First-principles data

* Ruddlesden-Popper Sr2SnO4 (I4/mmm): r²SCANh theoretical lowest direct bandgap 4.787 eV [lab value: Sr2SnO4 (Cmce): optical gap = 4.6 eV (roughly, at an unstated temperature, by optical absorption)]
* bixbyite lanthanum sesquioxide: r²SCAN (remark: doubtful: it includes the strain energy of another functional's geometry) formation enthalpy -3.75 eV atom⁻¹ [lab value: La2O3 (P-3m1): formation enthalpy = -435 kcal/mol (298 K)]
* Pb2HfTiO6 (#123), input space group Pmmm, No. 47: PBEsol V/N 12.9 A^3/atom
* AgCuIn (#156): r²SCAN (remark: doubtful: it includes the strain energy of another functional's geometry) formation enthalpy 0.10 eV atom⁻¹
* Ga5AlP2As4 (#146), P = 4 GPa: GFN1-xTB (tight binding) V/N 21.8 A^3/atom
* NaYPd10 (#191): LDA mean density of states in a window of roughly ±0.4 eV centred on E_F 0.822 states/eV per atom
* rhombohedral lanthanum iron oxide: PBE mass density 6.853 g/cc, mean nearest-neighbour (NN) spacing 2.067 Å, unit-cell edge length a 5.535 Å, unit-cell parameter c 13.30 Å, average distance from the Fe site to its 6 nearest neighbors 1.969 Å [lab value: LaFeO3 (orthorhombic perovskite, Pbnm, Pnma): density = 6.705 g/cm³ (powder, XRD Rietveld refinement)]
* MoSSe (#186): optB88-vdW V/N 20.0 A^3/atom
* ZrTaSi2 (#11): r²SCAN mean density of states in a window of roughly ±0.2 eV centred on E_F 0.425 states/eV per atom
* PtTe (#194): PBEsol mean density of states in a window of roughly ±0.2 eV centred on E_F 0.558 states/eV per atom, Fermi velocity averaged over the Fermi surface 6.543 10⁵ m/s
* α-elemental boron, +1.2% [1-100]/[0001] shear strain: PBE0@PBE theoretical energy band gap 2.53 eV [lab value: unstrained B (phase not stated): band gap = 1.56 eV]
* HgTe (P3221), -1% biaxial strain in the (0001) plane: r²SCAN V/N 32.5 A^3/atom [lab value: unstrained HgTe (F-43m): volume = 33.50 Å³/atom (diffraction)]
* Pb2CoHgO4 (#123): rVV10 formation enthalpy -0.91 eV atom⁻¹
* nickel: LDA elastic stiffness c12 212.7 GPa, elastic stiffness c44 159.4 GPa, maximum local spin moment 0.573 μ_B, ν (Hill average) 0.309, longitudinal wave velocity of the polycrystalline aggregate 6.460 km/s, S-wave velocity of the polycrystalline material 3.394 km/s [lab value: C12 = 153 GPa (fcc), C44 = 123.5 GPa (single crystal, 298 K), ordered moment = 0.6 μB (for Ni, reduced to saturation at 0 K), Poisson's ratio = 0.31 (293 K), longitudinal speed of sound = 5.63 km/s (polycrystal, 293 K), transverse speed of sound = 3 km/s (isotropic)]
* SnGe2SiO8 (#12), [001] axis strained by +1%, remaining dimensions unchanged: PBEsol mean nearest-neighbour (NN) spacing 1.850 Å, minimum first-shell coordination distance d_min of O 1.778 Å, maximum first-shell bond length around oxygen 2.044 Å
* half-Heusler TaFeSb: PET-OMat-S (machine-learned potential) longitudinal wave velocity of the polycrystalline aggregate 4.998 km/s, S-wave velocity of the polycrystalline material 2.671 km/s, Debye temperature derived from elastic moduli 341.6 K